Calculated properties

UHf2N4 (Cmcm) / r²SCAN / shear modulus: 140 GPa / Young's modulus of elasticity: 350 GPa
rutile GeO2 (#136) / r²SCAN+rVV10 / bulk modulus B: 259 GPa; vs measured: bulk modulus = 259 GPa (single crystal, ultrasonics)
CaThN2 (calcium thorium nitride) (#166) / r²SCAN / volume: 17 Å^3/atom
Sr6ZrO8 (strontium zirconium oxide) (#225) / r²SCAN / mass density: 4.74 g/cm^3 / energy above the convex hull of competing phases: 19 meV per atom / E_coh per atom: 5.77 eV per atom